First-principles data

DFT-HSE06 gives BaAgP (P63/mmc, No. 194) (remark: doubtful: it includes the strain energy of another functional's geometry) an E_f of -0.83 eV/atom. vdW-DF2 gives SiGe2C (P3m1, No. 156) a density of electronic states g(E) within roughly 0.2 eV on either side of the Fermi level of 0.252 states/eV per atom. r2SCAN+rVV10 gives HfSSe (P63mc, No. 186) an electron band mass of 0.59 m_e. PET-MAD-S 1.6 (machine-learned potential) gives CuS (C2/m, No. 12) an E_f of -0.22 eV/atom. Experiment gives CuS (P63/mmc) a formation enthalpy of -53.1 kJ/mol (298 K). DFT-r2SCAN gives IrO3 (R-3c) (-2% biaxial strain in the (11-20) plane) a unit cell dimension a of 4.765 Å, a c lattice constant of 12.53 Å, a ρ of 9.577 g/cm³, an avg. NN distance rNN of 1.906 Å, a smallest first-neighbour distance of oxygen of 1.902 Å and a longest O bond length in the first coordination shell of 1.917 Å. HSE06@PBE gives BN (F-43m) a computed minimum direct band gap of 10.60 eV. In the lab, BN (hexagonal (layered), P63/mmc) shows a smallest direct gap of 6.42 eV (film, 300 K, photocurrent excitation spectroscopy). PBEsol+DMFT predicts that FeCo8 (I4/mmm, No. 139) has a largest persistent d-electron local moment in the paramagnet of 1.674 μ_B, a largest instantaneous d-electron local moment of 2.336 μ_B and a quasiparticle mass enhancement of 2.268. DFT-r2SCAN predicts that SnPt2MoTe8 (P2/m, No. 10) (remark: doubtful: it includes the strain energy of another functional's geometry) has an E_f of -0.21 eV/atom. DFT-PBEsol predicts that Sn (P43212, No. 96) has a mean atomic volume of 29.5 Å³/atom. Experiment gives Sn (I41/amd) a volume of 27.05 Å³/atom (diffraction). DFT-r2SCAN predicts that NbWMo (C2/m, No. 12) (at a pressure of 16 GPa) (remark: doubtful: the average over energy may be far from the value at the Fermi level itself, and can even change the other way) has a density of electronic states g(E) within roughly 0.2 eV on either side of the Fermi level of 0.445 states/eV per atom. optB88-vdW gives AgAlTiSe4 (I-4, No. 82) an E_f of -0.79 eV/atom. DFT-HSE06 predicts that W2RuPt (Pmmm, No. 47) (remark: doubtful: it includes the strain energy of another functional's geometry) has an E_f of -0.15 eV/atom.